DFT results

With r2SCAN+rVV10, against HSE06's band edges, we obtain for interstitial nickel (Niᵢ) in monoclinic Cu₂CdGeTe₃Se [Cm] a defect's donor level, below the conduction-band bottom of 0.41 eV and a defect's deepest level, from the nearer band edge of 0.24 eV.

With DFT (r2SCAN), we obtain for tetragonal GeNbSe [P4/nmm] a bulk modulus of 48 GPa.

Calculations on Sc4SbS2 [Cmcm] with DFT (r2SCAN) yield a bulk modulus of 91 GPa.

Calculations on a (202̄1) slab of hexagonal GaHf₃N₂ [P6₃/mmc] with DFT-PBEsol yield a surface energy of 1.94 J/m².

Calculations on triclinic DyMo₄Tc₂Se₈ [P1̄] with DFT (r2SCAN) (remark: 4f moments left out; the magnetic order is undecided) yield a largest atomic moment of 0.11 μB, a magnetisation of 0.02 T, a size of the spin polarisation at Fermi level of 19 % and a lead of parallel spins over the best other order of 0.0 meV per magnetic atom.

Calculations on a (211) slab of tetragonal SrRh₄As₂ [P4₂/mnm] with DFT (r2SCAN) yield a work function of 3.87 eV.

Calculations on orthorhombic Ba₂Ta₂O₇ [Cmcm] with DFT (r2SCAN) yield a bulk modulus of 109 GPa.

Calculations on tetragonal CuCd₂InS₄ [I4̄2m] with DFT (r2SCAN) yield a density of 4.75 g/cm³, an energy above competing phases of 11 meV/atom and a cohesive energy of 3.25 eV/atom.

With DFT (r2SCAN), we obtain for ζ-niobia a magnetic moment of 0.00 μB per atom.

Calculations on CsCdP [P63/mmc] with r2SCAN+rVV10 yield a volume of 31.9 Å³ per atom.

With r2SCAN+rVV10, we obtain for orthorhombic GeAsSe [P222₁] a magnetic moment of 0.00 μB per atom.

Experiment gives Mn3TeO6 (R-3) a volume of 12.11 Å³/atom (293 K, diffraction). With r2SCANh, we obtain for rhombohedral trimanganese tellurate (Mn₃TeO₆) [R3̄] a volume of 12.0 Å³ per atom.